Task: estimate the WC result for cubic iron silicide FeSi2 (Fm-3m) (remark: without LO-TO splitting).
Answer: highest phonon wavenumber at q = 0 (without LO–TO splitting) 322 1/cm

Q: What does DFT-PBEsol give for cubic Ta-Ru-Ni compound TaRuNi4 (F-43m)?
A: The K_0 is 268 GPa.

Task: estimate the DFT (LDA) result for WPt5Al4 (P4/mmm).
Answer: density of states within about 0.2 eV of the Fermi energy 0.531 states/eV per atom

Task: estimate the DFT-PBEsol result for Nb4TaMo (P-3m1).
Answer: average volume per atom 17 A^3/atom

Task: estimate the TPSSh result for GeSi4C5 (P3m1).
Answer: calculated electronic band gap 2.0 eV

Task: estimate the DFT-r2SCAN result for CuAl2-type FeGe2.
Answer: lattice parameter a 5.926 Å, unit-cell parameter c 4.909 Å, crystallographic density D_x 7.748 g/cm³, nearest-neighbor distance averaged over all atoms 2.522 Å, smallest first-neighbour distance of germanium 2.556 Å and longest Ge bond length in the first coordination shell 3.171 Å
When it is measured, a = 5.908, c = 4.955 Å (295 K) and the density is 7.7 g/cm³ (tetragonal).

Task: estimate the rSCAN result for rhombohedral palladium sulfide Pd3S2 (R32).
Answer: density of states within about 0.2 eV of the Fermi energy 0.357 states/eV per atom

Task: estimate the DFT-PBEsol result for SrTiV2O8 (P-3m1) (remark: without LO-TO splitting).
Answer: highest phonon wavenumber at q = 0 (without LO–TO splitting) 969 1/cm

Q: What does DFT-r2SCAN give for orthorhombic ordered Cs0.5Na2.5H2F (Cmmm)?
A: The heat of formation is -1.0 eV atom⁻¹.

Task: estimate the MACE-MPA-0 (machine-learned potential) result for orthorhombic Co-Ni-Cu-Sn compound CoNi3Cu2Sn2 (Fmmm).
Answer: polycrystalline shear wave velocity 2.584 km/s and θ_D from elastic constants 363.1 K

Task: estimate the MS0 result for cubic SiC2N4 (Pn-3m).
Answer: average volume per atom 21 A^3/atom

Q: What does DFT-PBEsol give for orthorhombic Pt3PdTi2Zr2Si4 (Fmm2)?
A: The average volume per atom is 18 A^3/atom.

Q: What does DFT (LDA) give for orthorhombic ordered Sn0.5Si0.5O2 (Pnc2)?
A: The heat of formation is -2.5 eV atom⁻¹.

Q: What does DFT-r2SCAN give for monoclinic ordered BeCdZn0.5Hg0.5S3 (Cm) (+2.25% shear strain between [100] and [010]) (remark: without LO-TO splitting)?
A: The highest phonon wavenumber at q = 0 (without LO–TO splitting) is 604 1/cm.

Q: What does HISS give for tetragonal Ir-Ni-Sn compound IrNiSn4 (P4/mmm)?
A: The density of states within about 0.2 eV of the Fermi energy is 0.234 states/eV per atom.

Task: estimate the DFT (LDA) result for orthorhombic ordered PbSe0.6Te0.4 (Immm).
Answer: average volume per atom 29 A^3/atom

Q: What does BEEF-vdW give for MgZnS2 (I41/amd)?
A: The heat of formation is -1.0 eV atom⁻¹.

Task: estimate the r2SCAN+D3(BJ) result for 1T-SiTe2 (P-3m1).
Answer: lattice parameter a 3.779 Å, unit-cell parameter c 6.736 Å, crystallographic density D_x 5.647 g/cm³, nearest-neighbor distance averaged over all atoms 2.709 Å, smallest first-neighbour distance of silicon 2.709 Å and longest Si bond length in the first coordination shell 2.709 Å
In the lab, SiTe2 (CdI2 type, P-3m1) shows a density of 4.39 g/cm³ (pycnometry).

Q: What does DFT-HSE06 give for Pt2CoAl3 (P4/mmm) (+1.5% uniaxial strain along [110], other dimensions held)?
A: The lowest ω_opt(Γ) (< 0 if imaginary) is 46.49 1/cm.

Task: estimate the GFN1-xTB (tight binding) result for InGa3N4 (Pmm2) (at 8 GPa).
Answer: average volume per atom 13 A^3/atom

Q: What does DFT-PBEsol give for Cs2CaS2 (Ibam) (on the lattice of Cs2CaSe2)?
A: The lowest ω_opt(Γ) (< 0 if imaginary) is 13.94 1/cm, the mean clamped-ion dielectric constant is 3.496 and the zero-frequency electronic refractive index (directional average) is 1.870.

Task: estimate the DFT-PBEsol result for tetragonal Ta-Fe-Ni compound TaFe2Ni (P4/mmm) (at 2.5 GPa).
Answer: density of states within about 0.2 eV of the Fermi energy 0.830 states/eV per atom, average v_F 3.024 10⁵ m/s, spin polarisation in the vicinity of the Fermi level -37.60 % and largest local spin magnetic moment μ_spin 1.455 μB

Task: estimate the MACE-MPA-0 (machine-learned potential) result for InAlAsSb (Pmm2) (+1.2% uniaxial strain along [010]).
Answer: average volume per atom 29 A^3/atom

Task: estimate the DFT-PBEsol result for Sc2SeS (P63/mmc).
Answer: density of states within about 0.2 eV of the Fermi energy 0.353 states/eV per atom, Hill shear modulus 59.29 GPa, VRH-averaged elastic modulus E 149.0 GPa, elastic modulus C11 155.7 GPa, elastic modulus C12 68.46 GPa and elastic modulus C13 73.25 GPa